DFT results

hexagonal Al4SiC4, uniaxial [11-20] strain of +0.75% by LDA -> volume 11 Å³/atom; vs experiment: unstrained Al4SiC4 (P63mc): volume = 11.20 Å³/atom (298 K, diffraction)
Ti2HfSn (Cmcm) by HSE06 -> volume 19 Å³/atom
3C-silicon carbide, +0.5% (111) biaxial strain by CAM-B3LYP -> volume 10 Å³/atom; vs experiment: unstrained SiC (F-43m): volume = 10.35 Å³/atom (diffraction)
WAl (P4/nmm) by PET-MAD-S 1.6 (machine-learned potential) -> volume 15 Å³/atom
anti-ThCr2Si2-type Er2BiO2 by SevenNet-l3i5 (machine-learned potential) -> volume 20 Å³/atom
HgS (P42/mnm) by r2SCAN+D3(BJ)-ATM -> volume 27 Å³/atom; vs experiment: HgS (F-43m): volume = 25.05 Å³/atom (diffraction)
CsLuSSe (R3m) by HSE06 -> volume 30 Å³/atom
CdHgZn2S4 (R3m), uniaxial [11-20] strain of -4.5% by PBEsol -> volume 22 Å³/atom